the Hubbard-I limit (on PBEsol, with multiplets scaled to measurement) run on EuTaO4 in P2/c finished: ECT (VB → 4f) = 3.5 eV, lanthanide valence in the Hubbard-I approximation = 3
r2SCAN run on orthorhombic Fe1 O3 Sb1 in #54 finished: maximum local magnetic moment = 3.54 μ_B, saturation magnetization = 0.00 T, energetic preference for ferromagnetism over the lowest-lying alternative ordering = -324 meV per magnetic atom
r2SCAN run on triclinic B2 O6 Si1 Sr1 in #1 finished: volume per atom = 10.3 Å3/atom
HSE06 run on tetragonal Br2 Cl2 Cs2 Sr1 in #139 finished: calculated band-gap energy = 5.66 eV